First-principles data

r2SCAN+rVV10 run on Li₂BaAg₂ (space group P4/nmm) finished: density = 4.46 g/cm³, cohesive energy = 2.42 eV/atom
r²SCAN run on Sr₂FeRuO₆ (space group C2/m) finished: largest atomic moment = 3.78 μB, magnetisation = 0.00 T, lead of parallel spins over the best other order = -90 meV per magnetic atom
r²SCAN run on ScCu₂Be (space group Fm3̄m) finished: net moment = 0.0 μB per atom
HSE06 run on chalcopyrite CuGaSe₂ finished: calculated band gap = 1.4 eV [measured: band gap = 1.68 eV (chalcopyrite)]
PBE run on Cr₅Pt₄Ge (space group P4/m) finished: calculated band gap = 0.0 eV
HSE06 run on TlAuSe₂ (space group P4/mbm) finished: calculated least direct gap = 1.07 eV, density = 8.17 g/cm³, energy above competing phases = 3 meV/atom
r2SCAN+U run on K₂V₂O₅ (space group P4/mmm) (remark: the magnetic order is undecided) finished: net moment = 0.2 μB per atom
r²SCAN run on Tl3AlTe3 (space group P-1) finished: calculated band gap = 1.4 eV
HSE06 run on Li₂CaGe (space group P6₃mc) finished: net moment = 0.0 μB per atom
r2SCAN+U run on dolomite-type TmCr(BO₃)₂ (remark: 4f moments left out; the magnetic order is undecided) finished: largest atomic moment = 2.48 μB, magnetisation = 0.35 T, lead of parallel spins over the best other order = 0.0 meV per magnetic atom
PBE run on TiMnNi₂Sb₂ (space group I4̄2d) finished: energy of formation = -0.4 eV per atom
HSE06 run on ZnIn₂S₄ (space group Cmc2₁) finished: calculated least direct gap = 2.60 eV [measured: ZnIn2S4 (hexagonal, P63mc): band gap = 2.5 eV (powder, 300 K, UV-Vis diffuse reflectance)]
r²SCAN run on LiCaSbO₄ (space group P2/c) finished: energy of formation = -2.2 eV per atom
r²SCAN run on Y₅Fe₂Te₂ (space group Cmcm) finished: density = 5.82 g/cm³, cohesive energy = 4.53 eV/atom, states at Fermi level = 0.41 per eV per atom
r²SCAN run on YRhGe (space group Pnma) finished: bulk modulus = 127 GPa
r2SCAN+D4 run on LiGaTe₂ (space group P4̄2c) finished: energy of formation = -0.7 eV per atom